Calculated properties

Formula, Symmetry, Case, Functional, Result, experimental value
Ga₆Te₅Se, #8, -, rVV10, V/N 30.4 A^3/atom, -
Sc₃BiTe₂, #71, "(001) surface plane, 12.4 Å thick layer", r2SCAN meta-GGA, specific surface energy 0.71 J/m^2, -
RbNbS₃, #8, "Bi substitutional on S (site 3 of 4), 1 in every 18 substituted", DFT (PBEsol), energy of substitution 1.82 eV, -
Au₃Cu, #139, "(100) surface plane, 4.0 Å thick layer", DFT (PBEsol), electronic DOS in a window of about ±0.2 eV centered on the Fermi energy 0.395 states/eV per atom, -
Y₄Bi₃, #220, "Cd substitutional on Bi, 1 in every 12 substituted", r2SCAN+rVV10+SOC, electronic DOS in a window of about ±0.4 eV centered on the Fermi energy 0.901 states/eV per atom, -
RhSn₂, #140, "Ge substitutional on Sn, 1 in every 16 substituted", MACE-MPA-0 (machine-learned potential), energy of substitution 0.35 eV, -
Zr₃Co₂PtAl₃, #189, "(101̄0) surface plane, 6.0 Å thick layer", HSE03, work function φ 3.51 eV, -
Ga₂Al₂NP₃, #8, "(010) surface plane, 9.1 Å thick layer", HISS, electron affinity χ 4.06 eV, -
Mg₂GeSe₄, #121, "(101) surface plane, 10.5 Å thick layer", r2SCAN meta-GGA, specific surface energy 0.35 J/m^2, -
LiLa₂NbO₆, #14, "(010) surface plane, 5.8 Å thick layer", HISS, ionization potential 6.64 eV, -
In₃Te, #62, "(001) surface plane, 16.1 Å thick layer", PET-OMAD-S (machine-learned potential), specific surface energy 0.30 J/m^2, -
rhombohedral LaAlO3, R-3c, "Ag substituting for Al, 1 in 8", HSE06 hybrid DFT, theoretical largest eigenvalue gap in the neighborhood of the Fermi level 2.998 eV; theoretical energy of the lowest unoccupied state relative to the highest occupied state 2.269 eV; net μ_spin per cell 2 μB; maximum local spin moment 0.886 μB, "undoped LaAlO3 (R-3c): band gap = 5.6 eV (single crystal, optical measurement)"